According to GGA-PBEsol, a N(O) center in monoclinic NaOH [P21/m] (1/8 substitution) (remark: doubtful) has a largest spin moment on one atom of 0.299 μB.
According to GGA-PBEsol, TbYFe4 [F-43m] has a largest spin moment on one atom of 5.696 μB.
At the GGA-PBE level, an As(Te) center in Cs3TeF [Pm-3m] (1/7 substitution) (remark: doubtful) shows a largest spin moment on one atom of 0.731 μB.
At the HSE level, TiAl3O6 [R3] shows a largest spin moment on one atom of 0.688 μB.
Measurements on Co2FeSi (Fm-3m) find an ordered moment of 2.6 μB (L2_1 full Heusler, for Fe, 300 K, XMCD at L2). According to LDA (VWN), full-Heusler Co2FeSi has a largest spin moment on one atom of 2.667 μB.
According to GGA-PBEsol, CdMnTe2 [P3m1] (remark: not the ground state) has a largest spin moment on one atom of 4.262 μB.
At the r²SCAN level, a neutral N interstitial in AlN [F-43m] (54-atom cell) shows a largest spin moment on one atom of 0.485 μB.
At the r²SCAN level, Cu3Ni5 [I4/mmm] shows a largest spin moment on one atom of 0.594 μB.
At the GGA-PBE level, Li16BC15 [Fmm2] shows a largest spin moment on one atom of 0.589 μB.
At the GGA-PBE level, a Ga(Pb) center in tetragonal PbTiO3 [P4mm] (1/6 substitution) shows a largest spin moment on one atom of 0.718 μB.
According to GGA-PBEsol, half-Heusler DyNiSb has a largest spin moment on one atom of 4.800 μB.
According to HSEsol, a neutral V(Mg) center (4-fold site) in Mg2AsI [R3m] (28-atom host supercell) has a largest spin moment on one atom of 0.453 μB.
At the GGA-PBEsol level, a N(O) center in tetragonal rutile SnO2 ((001)-oriented, in-plane biaxial strain of +2%, 1 of 16 sites doped) (remark: doubtful) shows a largest spin moment on one atom of 0.580 μB.
At the GGA-PBE level, a Ti(Zr) center in AuBe5-type ZrNi5 [F-43m] (1/4 substitution) shows a largest spin moment on one atom of 0.233 μB.
According to LDA, ScBi2FeO6 [R3] (remark: not the ground state) has a largest spin moment on one atom of 4.086 μB.
According to GGA-PBE, a neutral V(H) center in AlH3 [Fd-3m] (64-atom host supercell) has a largest spin moment on one atom of 0.078 μB.